DFT results

Ba3CaO4 (space group Cmmm) was studied in r2SCAN meta-GGA, where its crystal density equals 5.511 g/cc, its avg. NN distance r_NN equals 2.622 Å, its lattice parameter along the a axis equals 7.616 Å, its lattice constant b equals 10.73 Å, its length of lattice vector c equals 3.805 Å and its Ba-site bond length averaged over the 6 nearest neighbours equals 2.726 Å. Within HSE06 hybrid DFT, RuFeP4 (space group #10) is found to have a minimum first-shell distance around Fe of 2.249 Å and a longest Fe–neighbour distance in the first coordination sphere of 2.252 Å. MgCdZn4S6 (space group P3m1) was studied in DFT (PBEsol), where its static k value equals 8.7. Within PET-OMat-S (machine-learned potential), MgY2Ni4Si3 (space group #115) is found to have a lowest q = 0 optical phonon frequency ν_opt (minus sign if imaginary) of 90.76 cm-1. Ti2V2C3 (space group R3m) (-1% biaxial strain in the (0001) plane) was studied in MN15-L, where its density of states N(E) averaged over approximately E_F ± 0.2 eV equals 0.397 states/eV per atom. Within r2SCAN+D3(BJ), C4H16Cl6N2Pt (space group #71) (uniaxial [100] strain of -1.6%) is found to have a V/N of 13.1 Å³ per atom. Lu4PdPtN4 (space group Cmmm) was studied in PET-OMat-S (machine-learned potential), where its enthalpy of formation equals -1.54 eV per atom. Within HSE06 hybrid DFT, CdGa2S2Se2 (space group P1) (on the lattice of MnGa2S2Se2) is found to have an elastic Debye temperature θ_D of 253.6 K. 21R-silicon carbide (space group #160) (at 6 GPa) was studied in DFT (PBEsol), where its orientationally averaged effective hole mass (harmonic average) equals 0.637 mₑ. In experiments on SiC (6H, P63mc) at ambient pressure, the hole mass is 1 m_e (single overall value). Pt2Cu3Au3 (space group P2/m) (P2/m order with 67% unlike pairs) was studied in DFT (PBEsol) (remark: doubtful: two programs disagree under PBEsol), where its real part of the complex refractive index at 193 nm equals 1.408. Ta2ZnBr6 (space group #12) was studied in vdW-DF-cx (remark: doubtful: it includes the strain energy of another functional's geometry), where its enthalpy of formation equals -1.00 eV per atom. silver thiophosphate (Ag3PS4) (space group #121) (-3% (001) biaxial strain) was studied in WC, where its theoretical direct gap E_g,dir equals 1.263 eV. In experiments on unstrained Ag3PS4 (Pmn21), the band gap is 2.43 eV (powder, diffuse reflectance). Within DFT (PBEsol), PbSn2Se3 (space group #71) (+2.25% biaxial (001) strain at constant perpendicular cell length) is found to have a strain energy per atom of 10.43 meV/atom and an avg. in-plane stress (+ = tension) of 2.613 GPa. Within HSE06 hybrid DFT, chalcopyrite copper aluminum diselenide (uniaxial [001] strain of -0.5%) is found to have a mean transverse normal strain of 0.203 %. Within DFT (PBEsol), Zr4RuAu (space group #123) is found to have a density of states N(E) averaged over approximately E_F ± 0.2 eV of 0.613 states/eV per atom. Within DFT-LDA, PbGe3 (space group #115) is found to have an enthalpy of formation of 0.17 eV per atom. Within DFT (PBEsol), MnAgIn2Te4 (space group #121) (+3% (001) biaxial strain) is found to have a net spin moment of 0.52 μB per atom. Within PET-MAD-S 1.6 (machine-learned potential), Ba2IrCuIn4 (space group #38) is found to have a G_Hill of 23.37 GPa, an E_VRH of 59.69 GPa, a Poisson's ratio (Voigt–Reuss–Hill average) of 0.277, a polycrystalline longitudinal sound velocity of 3.127 km s⁻¹, a speed of sound (shear waves, polycrystal) of 1.736 km s⁻¹ and an elastic Debye temperature θ_D of 193.1 K. BaLuCuS2Te (space group #63) was studied in DFT (PBEsol), where its orientationally averaged effective hole mass (harmonic average) equals 0.379 mₑ. Sc2Se2Te (space group #71) was studied in DFT (PBEsol), where its conduction-band effective mass equals 0.41 mₑ. ordered In0.75Al0.25B2 (space group #191) was studied in DFT-LDA (remark: doubtful: it includes the strain energy of another functional's geometry), where its enthalpy of formation equals 0.38 eV per atom. Au2AlGaSSe3 (space group P1) was studied in PET-MAD-S 1.6 (machine-learned potential), where its lowest q = 0 optical phonon frequency ν_opt (minus sign if imaginary) equals 44.73 cm-1. Within PET-OMat-S (machine-learned potential), Ni2Au (space group #164) (at the lattice parameters of Rh2Au) is found to have a second-order elastic constant C44 of 19.30 GPa, a Poisson's ratio (Voigt–Reuss–Hill average) of 0.320, a polycrystalline longitudinal sound velocity of 2.946 km s⁻¹, a speed of sound (shear waves, polycrystal) of 1.515 km s⁻¹ and an elastic Debye temperature θ_D of 203.2 K. Within HSE06 hybrid DFT, zinc molybdate (ZnMoO4) (space group #88) is found to have a theoretical electronic band gap of 3.05 eV. In experiments on ZnMoO4 (wolframite, P2/c), the band gap is 3.22 eV.